| compound | symmetry | case | method | remark | result | expt. |
|---|---|---|---|---|---|---|
| InC4Se2F2 | P-1 | - | rMS-RPBEl | - | calculated band gap 0.00 eV | - |
| WB2 | R-3m | - | r2SCAN | - | density 12.43 g/cm³; mean distance to the nearest neighbour 1.935 Å; lattice constant a 3.011 Å; lattice constant c 20.97 Å; mean distance from the W site to its 10 nearest neighbours 2.343 Å | WB2 (hexagonal): density 12.75 g/cm³ |
| AlGaPd2Zn4 | P-6m2 | - | HSE06 | doubtful: it includes the strain energy of another functional's geometry | formation energy -0.46 eV per atom | - |
| Se | R-3m | - | rVV10 | - | volume 27.0 Å³ per atom | Se (P21/c): volume 29.25 Å³/atom (150 K, diffraction) |
| Fe5RhCu2 | I4/mmm | - | PBEsol | - | volume 11.6 Å³ per atom | - |
| C7H3F2As | P21/m | - | HSE06+BSE | - | binding energy of the lowest direct exciton 1.801 eV; energy of the lowest bright exciton 2.109 eV | - |
| Co2Ni3Pt3Al4 | Pm | at 15 GPa | PBEsol | - | volume 11.8 Å³ per atom | - |
| Al4Mn2Sc | I4/mmm | - | PBEsol | - | transverse speed of sound in a polycrystal 4.243 km/s; elastic Debye temperature 571.0 K | - |
| Ni3Ti | Pmmn | - | HSE06 | without LO-TO splitting | highest zone-center phonon frequency 282 cm⁻¹ | - |
| ZrS | P4/nmm | [100] axis strained uniaxially by +1% | LAK | - | density of states within about 0.2 eV of the Fermi level 0.634 states/eV per atom; mean Fermi velocity 4.719 10⁵ m/s | - |
| FeK2O2F4 | C2/m | - | r2SCAN | doubtful: two programs disagree under PBEsol | hole mass (harmonic mean over directions) 6.214 m_e | - |
| Ga8Pt6Si | R-3 | - | LDA | - | density of states within about 0.4 eV of the Fermi level 0.217 states/eV per atom | - |
| TaSiAs | P3112 | - | mBEEF | - | volume 15.0 Å³ per atom | TaSiAs (P4/nmm): volume 16.03 Å³/atom (diffraction) |
| CH6BF4N3 | R3m | under 6 GPa | GAM | - | mean electron effective mass 2.08 electron masses | - |
| C4H9NO2Se | P-1 | under 1.5 GPa | rVV10 | doubtful: the cell isn't fully relaxed | volume 8.5 Å³ per atom | - |
| SnZr3 | P63/mmc | - | r2SCAN | - | volume 22.3 Å³ per atom | SnZr3 (Pm-3n): volume 22.31 Å³/atom (diffraction) |
| TaS2 | R-3m | at 4 GPa | vdW-DF-cx | - | calculated band gap 0.00 eV | - |
| InNaAsH | P63mc | - | HSE06 | - | calculated band gap 1.65 eV | - |
| BSe | R-3m | under 2 GPa | PBEsol+D3 | - | mean electron effective mass 0.32 electron masses | - |
| MgGaInO4 | R3m | biaxially strained by +1.6% in the (0001) plane | optB88-vdW | - | mean electron effective mass 0.22 electron masses | - |
| Al2SeSCl2 | Pm | [010] axis strained uniaxially by +2.4% | PET-OMAD-S+D3(BJ) (machine-learned potential) | - | energy relative to the unstrained cell 2.831 meV/atom; uniaxial stress, positive in tension 1.573 GPa | - |
| Cu2La2O5 | Pbam | biaxially strained by -0.8% in the (100) plane | PBEsol | - | volume 12.0 Å³ per atom | unstrained Cu2La2O5 (Pbam): volume 12.53 Å³/atom (diffraction) |
| CdRb2CsF5 | Immm | - | HSE06 | - | onset of strong absorption (10 per μm) 7.803 eV; reflectance at 589 nm 3.542 %; refractive index at 589 nm 1.464; extinction coefficient at 589 nm 0.000; refractive index at 193 nm 1.584; extinction coefficient at 193 nm 0.000 | - |
| UNiSb2 | P4/nmm | - | r2SCAN | not the ground state; doubtful | formation energy -0.53 eV per atom | - |